When Cu3SbS4 (I-42m) is measured, the formation enthalpy is -248 kJ/mol, or -0.321 eV/atom (powder, 298 K, EMF). Calculations on famatinite Cu3SbS4 with r2SCAN yield a formation energy of -0.3 eV per atom.
With r2SCAN+U, we obtain for the (100) surface of spinel MnFe2O4 in Fd-3m an E_vac − E_VBM of 5.2 eV.
Calculations on interstitial H in Sc3SbTe2 in Immm with r2SCAN+rVV10 yield a binding energy of an extra hydrogen atom to the host lattice of -0.34 eV, an effective volume of one added hydrogen atom of 6.4 Å³ and a change in total cell magnetisation on addition of one hydrogen atom of 0.00 Bohr magnetons.
With HSE06, we obtain for CaGa2P2 in P6_3/mmc an average volume per atom of 21 Å³/atom.